Computed values

## LiBaCoH₆ [F4̄3m, No. 216]
MACE-MPA-0 (machine-learned potential) results
remark: doubtful: the cell is unstable against strain in DFT
elastic constant C11: 73.15 GPa
elastic constant C12: 25.29 GPa
elastic constant C44: -21.97 GPa

## tungstia [P4̄2₁m, No. 113], biaxial ε_∥ = +1%, (110) plane
r2SCAN meta-GGA results
remark: doubtful
hole effective mass m_h* harmonically averaged over directions: 1.650 m0

## Al₄GaNP₄ [Imm2, No. 44], uniaxial [001] strain of +2%
DFT (PBEsol) results
V/N: 18.3 Å³/atom

## strontium fluorotitanate [R3̄m, No. 166]
HSE06+BSE results
electron–hole binding energy of the lowest direct excitonic state: 2.917 eV
E_opt (first bright exciton): 4.465 eV
refractive index at λ = 589 nm from the Bethe–Salpeter equation: 1.666

## H4MnO2Cl2 [C2/m], +3% uniaxial strain along [001], other dimensions held
LDA+U results
remark: not the ground state
magnetic moment: 0.56 μ_B/atom

## PbZrO3 [R-3], +0.5% uniaxial strain along [0001]
DFT (PBEsol) results
remark: doubtful: it relaxed to a cell whose proportions differ from the given one's by over 8%
hole effective mass m_h* harmonically averaged over directions: 1.156 m0
E_strained − E_unstrained: -0.028 meV per atom
uniaxial tensile stress (negative in compression): 0.053 GPa

## YZnSn₂ [P4/nmm, No. 129], uniaxial [100] strain of +3.6%
PET-MAD-S 1.6 (machine-learned potential) results
E_strained − E_unstrained: 7.539 meV per atom
uniaxial tensile stress (negative in compression): 2.946 GPa

## YAu₄Li₂ [I4/mmm, No. 139]
r2SCAN meta-GGA results
spectral reflectance at 589 nm: 50.96 %
real refractive index (589 nm): 2.562
optical constant k at λ = 589 nm: 2.865
real refractive index (193 nm): 1.085
optical constant k at λ = 193 nm: 1.807

## SnC9Si2 [P-4m2]
PET-OMAD-S (machine-learned potential) results
V/N: 8.6 Å³/atom

## Rh₄NiAgAl₆ [C2/m, No. 12]
DFT (PBEsol) results
remark: without LO-TO splitting
maximum zone-center phonon frequency (no LO-TO splitting): 358 cm⁻¹

## CrHfTaC₃ [Imm2, No. 44]
DFT (PBEsol) results
DOS within ~0.2 eV of E_F: 0.471 states/eV per atom
near-E_F spin polarization: 39.41 %
highest spin moment of any atom: 1.914 μB

## Pd₄NiAuSn₂ [Pmmm, No. 47]
HISS results
theoretical bandgap: 0.00 eV

## D022 NbPd₃ [I4/mmm, No. 139], pressure: 2 GPa
AM05 results
DOS within ~0.2 eV of E_F: 0.458 states/eV per atom
Fermi velocity averaged over the Fermi surface: 4.633 10⁵ m/s

## PdTe [Fm-3m]
DFT (PBEsol) results
V/N: 20.9 Å³/atom
experiment: PdTe (P63/mmc): volume = 21.17 Å³/atom (diffraction)

## CuAs₃O₈ [C2/m, No. 12]
DFT (PBEsol) results
V/N: 12.7 Å³/atom

## C₂₂H₂₄S₂ [P1̄, No. 2]
HSE06+D3 results
V/N: 9.4 Å³/atom
experiment: volume = 9.79 Å³/atom (300 K, diffraction)